DFT results

Within HSE, V₆O₁₁F in P1, #1 is found to have a magnitude of the largest V magnetic moment within atomic spheres of 1.47 Bohr magnetons.
FeP₄O₁₂ in C2/c, #15 was studied in HSE, where its magnitude of the largest Fe magnetic moment within atomic spheres equals 4.12 Bohr magnetons and its magnitude of the largest O magnetic moment within atomic spheres equals 0.25 Bohr magnetons.
Rb₂VCl₅ in Fmm2, #42 was studied in HSE, where its magnitude of the largest V magnetic moment within atomic spheres equals 1.68 Bohr magnetons.
As measured, CaFeO3 (Pnma) has an ordered moment of 3.5 μB (for Fe, the larger of two Fe moments, in a spiral model, at 15 K, by neutron diffraction, on a powder). Within HSE, CaFeO3 in R-3c is found to have a magnitude of the largest Fe magnetic moment within atomic spheres of 3.51 Bohr magnetons.